Computed values

| formula | space group | system | functional | remark | result | lab value |
|---|---|---|---|---|---|---|
| cubic Th3P4 (thorium(IV) phosphide) | I-43d | (211) face | r2SCAN | may be polar | E_surf 1.3 J m-2 | - |
| orthorhombic GeSe (germanium monoselenide) | Cmc21 | - | r²SCAN+rVV10 | - | calculated direct gap E_g^dir 0.80 eV | GeSe (Pnma): smallest direct gap = 1.15 eV (single crystal, room-temperature absorption) |
| orthorhombic KNbO6SrW | Pmmm | - | optB86b-vdW | - | ρ_calc 6.53 g/cm^3; energy above the convex hull of competing phases 14 meV per atom; electronic DOS g(E_F) 0.25 per eV per atom | - |
| tetragonal ordered PbTe0.5Se0.5 | I41/amd | - | r²SCAN+rVV10 | - | incompressibility 48 GPa | - |
| tetragonal CdGaInP4Sn | I-4 | - | HSE06 | - | net spin moment 0.0 μB per atom | - |
| trigonal As4In4Rb | P-3m1 | - | r2SCAN | - | net spin moment 0.0 μB per atom | - |
| full-Heusler AsCo2Mn(100) slab | - | - | r2SCAN | - | work function φ 4.9 eV | - |
| tetragonal Br4CdTeZn2 | I-4m2 | - | Meep, on r²SCAN with the gap of HSE06 | - | extinction ratio of the wire grid at 193 nm 44.3 dB; WGP transmittance at 193 nm 28 % | - |